Computed values

GaPOS3 (P1) / TASK / electron effective mass m*: 0.86 m₀
omega-columbium (#191) / mBEEF / density of states N(E) averaged over approximately E_F ± 0.2 eV: 0.924 states/eV per atom / average band velocity magnitude at E_F: 4.582 10⁵ m/s
Hf4AgC2S (P-6m2) / MACE-MPA-0 (machine-learned potential) / V/N: 16.0 Å3/atom
ordered Si0.5Ge0.25Sn0.25 (#8) / LAK / V/N: 20.0 Å3/atom
ordered Cs0.5Rb0.5LiSe (#99) / r2SCAN+D3(BJ)-ATM / static dielectric constant ε_0: 8.1
Na2MgZrSe4 (P2/m), +1% biaxial strain in the (010) plane / MACE-MPA-0 (machine-learned potential) / E_strain: 1.213 meV per atom / mean biaxial stress (tension positive): 0.806 GPa
ScV2Al4 (I4/mmm) / HSE / density of states N(E) averaged over approximately E_F ± 0.2 eV: 0.316 states/eV per atom
BaCa4Cd (#123), +3% biaxial strain parallel to (001), zero out-of-plane strain / PET-OMAD-S (machine-learned potential) / E_strain: 8.520 meV per atom / mean biaxial stress (tension positive): 1.126 GPa
AgGaGe5 (#123) / N12 / formation energy from the elements: 0.17 eV atom⁻¹
ordered In0.6Ga0.2Al0.2As (#8) / GGA-PBEsol / formation energy from the elements: -0.26 eV atom⁻¹
NbMo4Pt2Cu (#115) / HSE / V/N: 15.2 Å3/atom
ordered Mg0.25Hg0.75S0.5Te0.5 (#38) / r²SCAN / cell length a: 4.421 Å / lattice parameter b: 8.800 Å / cell parameter along the c axis: 12.28 Å / ρ_calc: 6.571 g/cm³ / mean nearest-neighbour (NN) spacing: 2.615 Å
BaHgSn (#187) / OFR2 / V/N: 33.3 Å3/atom [experiment: BaHgSn (P63/mmc): volume = 33.17 Å³/atom (diffraction)]
K3NbS4 (I-43m) / r²SCAN / formation energy from the elements: -1.45 eV atom⁻¹
V3In (#223) / MS-PBEl / V/N: 15.2 Å3/atom
TiV3 (#225) / OFR2 / formation energy from the elements: 0.08 eV atom⁻¹